| Compound | Space group | System | expt. | Theory | Remark | Result |
|---|---|---|---|---|---|---|
| Y2I3 | No. 12 | neutral I-site vacancy (site 3 of 3), 30-site supercell | - | HSEsol | - | theoretical width of the largest electronic gap close to EF 0.931 eV; theoretical HOMO-LUMO gap 0.931 eV; net μ_spin per cell 1 μB; largest atomic spin magnetic moment 0.184 μB |
| calcium monoaluminate (CaAl2O4) | No. 11 | Pt atom occupying an Al lattice site (site 2 of 2), with 12.5% platinum | - | EV93 | - | theoretical width of the largest electronic gap close to EF 1.563 eV; theoretical HOMO-LUMO gap 0.894 eV |
| Ba3Y4O9 | R3 | La substituting for Ba (site 3 of 3), 16.7% La | undoped Ba3Y4O9 (R3): band gap = 5.59 eV (powder, diffuse reflectance) | PBEsol | - | theoretical width of the largest electronic gap close to EF 2.845 eV; theoretical HOMO-LUMO gap 0.390 eV |
| wurtz-stannite Li2CdGeO4 | - | Ga atom occupying a Ge lattice site, substituted fraction x = 1/4 | - | PBEsol+SOC | - | theoretical width of the largest electronic gap close to EF 2.169 eV; theoretical HOMO-LUMO gap 0.033 eV |
| BaLaCuTe3 | No. 62 | Se atom occupying a Te lattice site (site 2 of 3), with 8.33% selenium | - | B3PW91 | - | theoretical width of the largest electronic gap close to EF 1.876 eV; theoretical HOMO-LUMO gap 1.876 eV |
| Sr2AgAuO4 | No. 12 | Ca atom occupying a Sr lattice site, substituted fraction x = 1/6 | - | optB88-vdW | - | theoretical width of the largest electronic gap close to EF 1.542 eV; theoretical HOMO-LUMO gap 1.542 eV |
| lithium niobite (LiNbO2) | - | Ce atom occupying a Nb lattice site, substituted fraction x = 1/8 | - | HSE06 | doubtful: the moment doesn't fit the electron count, so bands are partly filled on this k-mesh | theoretical width of the largest electronic gap close to EF 1.246 eV; theoretical HOMO-LUMO gap 0.000 eV; net μ_spin per cell 0.778 μB; largest atomic spin magnetic moment 0.162 μB |
| KSe | P-62m | Cs substituting for K (site 1 of 2), 1 in 18 | - | HSE06 | - | theoretical width of the largest electronic gap close to EF 1.712 eV; theoretical HOMO-LUMO gap 1.712 eV |
| SiCl2 | Pnma | neutral Li interstitial, 24-atom cell | - | HSE06+D3(BJ) | - | theoretical width of the largest electronic gap close to EF 2.615 eV; theoretical HOMO-LUMO gap 0.000 eV |
| CsKNa2Te2 | No. 99 | - | - | PBEsol | - | theoretical width of the largest electronic gap close to EF 1.869 eV; theoretical HOMO-LUMO gap 1.869 eV |
| wolframite-type nickel(II) molybdate | - | Ir atom occupying a Ni lattice site, substituted fraction x = 1/4 | undoped NiMoO4 (P2/c): band gap = 1.7 eV (polycrystal, 295 K, optical reflectance edge) | HSE06 | not the ground state | theoretical width of the largest electronic gap close to EF 0.791 eV; theoretical HOMO-LUMO gap 0.000 eV; net μ_spin per cell 5 μB; largest atomic spin magnetic moment 1.722 μB |
| Mo3S5Se | No. 156 | - | - | rVV10 | - | theoretical width of the largest electronic gap close to EF 0.530 eV; theoretical HOMO-LUMO gap 0.530 eV |